Simulation summary

monoclinic Au9HgSn2 (C2, No. 5), +3% biaxial strain in the (001) plane, other dimensions held / PBE / density of states within about 0.4 eV of the Fermi level: 0.321 states/eV per atom / mean in-plane stress, positive in tension: 4.636 GPa
ScAlN2 (Pm) / PET-OMat-S (machine-learned potential) / volume: 10.0 Å³/atom
trigonal ordered In0.5Ga0.5P0.5As0.5 (P3m1, No. 156), +2.4% biaxial strain in the (0001) plane, other dimensions held / HSE06 / calculated band gap: 0.47 eV
hexagonal InAlO3 (P63/mmc, No. 194), +2% biaxial strain in the (0001) plane / r²SCAN / hole mass (harmonic mean over directions): 1.411 m_e / energy relative to the unstrained cell: 8.782 meV/atom / mean in-plane stress, positive in tension: 6.252 GPa
hexagonal ordered W0.5Mo0.5S2 (P-6m2, No. 187), +3% biaxial strain in the (0001) plane / PBE+D3(BJ) / calculated smallest direct gap: 1.232 eV; vs measured: unstrained W0.5Mo0.5S2 (alloy, P63/mmc): smallest direct gap 1.85 eV (photoluminescence)
tetragonal NbMnN (I41md, No. 109), -1% biaxial strain in the (001) plane / PET-OMat-S (machine-learned potential) / volume: 12.6 Å³/atom
tetragonal Ba3ZrTi2O9 (P4/mmm, No. 123) / PBEsol / formation energy: -3.30 eV/atom
fluorite-type cobalt disilicide / r²SCAN / density of states within about 0.2 eV of the Fermi level: 0.325 states/eV per atom / mean Fermi velocity: 7.797 10⁵ m/s / shear modulus (Hill average): 75.47 GPa / Young's modulus (Hill average): 200.7 GPa / elastic constant C11: 264.5 GPa / elastic constant C12: 162.9 GPa; vs measured: Young's modulus 160 GPa, C11 225 GPa (single crystal, 298 K, ultrasonic), C12 138 GPa (single crystal, 298 K, ultrasonic)
alpha-iron sesquioxide (R-3c, No. 167), +3% biaxial strain in the (0001) plane / r²SCAN / volume: 10.4 Å³/atom; vs measured: unstrained Fe2O3 (R-3c): volume 10.09 Å³/atom (diffraction)
α-CdSO4 (Pmn21) / SevenNet-l3i5 (machine-learned potential) / volume: 13.1 Å³/atom; vs measured: volume 12.12 Å³/atom (diffraction)
trigonal CaCd2P2 (P-3m1, No. 164), at 6 GPa / PBEsol (remark: doubtful) / mean electron effective mass: 0.17 m_e
orthorhombic SrAl2HfO6 (Imm2, No. 44), +1.6% biaxial strain in the (001) plane / PBE / mean electron effective mass: 1.25 m_e
rhombohedral Ga2S3 (digallium trisulfide) (R-3c, No. 167), on the lattice of In2S3 / PBE / mean distance to the nearest neighbour: 2.633 Å / mean distance from the Ga site to its 6 nearest neighbours: 2.643 Å
cubic Cs2AgAlH6 (Fm-3m, No. 225) / revPBE / volume: 16.1 Å³/atom
Mo (molybdenum) / PBE / elastic constant C44: 102.3 GPa / Poisson's ratio (Hill average): 0.300 / longitudinal speed of sound in a polycrystal: 6.426 km/s / transverse speed of sound in a polycrystal: 3.434 km/s / elastic Debye temperature: 455.6 K; vs measured: C44 109 GPa (body-centered cubic, quoted earlier experiment), Poisson's ratio 0.293 (bcc, 298 K), longitudinal speed of sound 6475 m/s, or 6.475 km/s (293 K), transverse speed of sound 3350 m/s (298 K), Debye temperature 460 K (calorimetric, low-temperature specific heat)
trigonal TaWSSe3 (P3m1, No. 156), +2.25% biaxial strain in the (0001) plane / PBE+D3(BJ) / density of states within about 0.2 eV of the Fermi level: 0.435 states/eV per atom / energy relative to the unstrained cell: 13.60 meV/atom / mean in-plane stress, positive in tension: 4.898 GPa
buetschliite (K2CaC2O6), -1.5% biaxial strain in the (0001) plane, other dimensions held / SCAN / energy relative to the unstrained cell: 3.877 meV/atom / mean in-plane stress, positive in tension: -2.877 GPa
rhombohedral YSc2In2N5 (R3m, No. 160) / MACE-MPA-0 (machine-learned potential) / formation energy: -0.98 eV/atom
rhombohedral ordered Mg0.8Cd0.2O (R-3m, No. 166) / MACE-MPA-0 (machine-learned potential) / formation energy: -2.47 eV/atom
monoclinic Ni2PAsS2 (P21, No. 4) / r²SCAN (remark: doubtful: it includes the strain energy of another functional's geometry) / formation energy: -0.40 eV/atom
orthorhombic ordered Ge0.1Si0.9 (Imm2, No. 44) / Tersoff (force field) / volume: 20.3 Å³/atom
tetragonal Sr2RuSnO6 (I4/m, No. 87), -1.6% uniaxial strain along [001] / PBE / volume: 13.1 Å³/atom
tetragonal KLaHfO4 (P4/nmm, No. 129) / MACE-MPA-0 (machine-learned potential) / shear modulus (Hill average): 39.11 GPa / Young's modulus (Hill average): 100.5 GPa / elastic constant C11: 154.0 GPa / elastic constant C12: 22.08 GPa / elastic constant C13: 57.94 GPa / elastic constant C33: 114.6 GPa
hexagonal CoVN2Cl2 (P-6m2, No. 187) / rev-vdW-DF2 / formation energy: -0.35 eV/atom